Calculated properties

Mg3HgZn4S8 (P3m1) by HSE06 hybrid DFT -> formation energy -1.06 eV/atom
Mg3Zn2S2Te3 (Imm2) by PET-OMat-S (machine-learned potential) -> shear modulus (Hill average) 17.18 GPa, Young's modulus (Hill average) 45.56 GPa, Poisson's ratio (Hill average) 0.326, longitudinal speed of sound in a polycrystal 4.144 km/s, transverse speed of sound in a polycrystal 2.106 km/s, elastic Debye temperature 231.7 K
HfS3 (P21/m), -0.5% axial strain in the [010] direction by DFT (PBEsol) -> theoretical smallest direct gap 0.995 eV [measured: HfS3 (monoclinic ZrSe3-type, P21/m): smallest direct gap 2.3 eV (nanostructure, UV-vis-NIR absorption)]
Ca2GaSe4 (P21/c), on the lattice of Ba2GaSe4 by DD-r²SCANH -> theoretical smallest direct gap 2.815 eV
Ba2MgCd4Al3 (P-4m2) by optPBE-vdW -> formation energy -0.26 eV/atom
GeSe2 (R-3m), in the unit cell of HfSe2 by DFT-LDA -> density of states within about 0.2 eV of the Fermi level 0.531 states/eV per atom, mean Fermi velocity 2.780 10⁵ m/s
AuBiS2 (R-3m) by RPA@r²SCAN -> formation energy -0.12 eV/atom
Ge3Si4C5 (P3m1) by MS-B86bl (remark: doubtful: it includes the strain energy of another functional's geometry) -> formation energy 0.64 eV/atom
Ge3Cl2Br4 (P-3m1), biaxial ε∥ = +3.6%, (0001) plane by r²SCAN+rVV10 -> lattice constant a 4.095 Å, lattice constant c 17.82 Å, density 3.904 g/cm³, mean distance to the nearest neighbour 2.780 Å, shortest distance from Ge to its first shell of neighbours 2.713 Å, longest distance from Ge to its first shell of neighbours 2.837 Å
NbSe2Cl2, 2D slab, εyy = +2%, other strain components zero, y in-plane and ⊥ shortest lattice vector by HSE12 -> theoretical band gap 2.41 eV
Sr2Pt4Ga3Al (P-4m2), +2% uniaxial strain along [001] by r2SCAN meta-GGA -> mean transverse strain -0.786 %
Cu6AuSn (P-6m2) by r2SCAN meta-GGA -> formation energy 0.00 eV/atom
Sr2CuSb2O8 (C2/m), in the unit cell of Sr2CuP2O8 by PBEsol0 -> magnetic moment 0.08 μB/atom
Pt2AgCu2 (I4mm) by PET-OMat-S (machine-learned potential) (remark: without LO-TO splitting) -> highest zone-center phonon 224 cm-1
Ni2AgS4 (Fd-3m) by DFT (PBEsol) -> formation energy -0.30 eV/atom
Rb2NaFeBr6 (Immm), UUD spin structure by r2SCAN meta-GGA -> largest spin moment on one atom 3.924 μB, energy relative to the parallel start -12.68 meV per Fe atom
Sn4Se5 (I4/m) by SCAN+rVV10 -> density of states within about 0.2 eV of the Fermi level 0.470 states/eV per atom
SrCaMg2Zn2Ge4 (C222), +1% axial strain in the [001] direction by r2SCAN meta-GGA -> energy relative to the unstrained cell 0.392 meV/atom, uniaxial stress, positive in tension 0.693 GPa
Y3Ge7 (Cmmm) by WC (remark: doubtful: it includes the strain energy of another functional's geometry) -> formation energy -0.62 eV/atom
VSiGe (P3112) by DFT (PBEsol) -> density of states within about 0.2 eV of the Fermi level 0.608 states/eV per atom
W2TiS5Te (Cm), biaxial ε∥ = -1%, (001) plane by GFN1-xTB (tight binding) (remark: doubtful: it relaxed to a cell whose proportions differ from the given one's by over 8%) -> energy relative to the unstrained cell 1.603 meV/atom, mean in-plane stress, positive in tension -1.550 GPa
Cu3Al5 (C2/m) by PET-OMat-S (machine-learned potential) -> formation energy -0.12 eV/atom
Rb5RhSeO2 (P4/mmm) by DFT (PBEsol) -> volume 31.6 Å³/atom
Cs2Na2HfSe4 (C222) by DFT (PBEsol) (remark: without LO-TO splitting) -> highest zone-center phonon 257 cm-1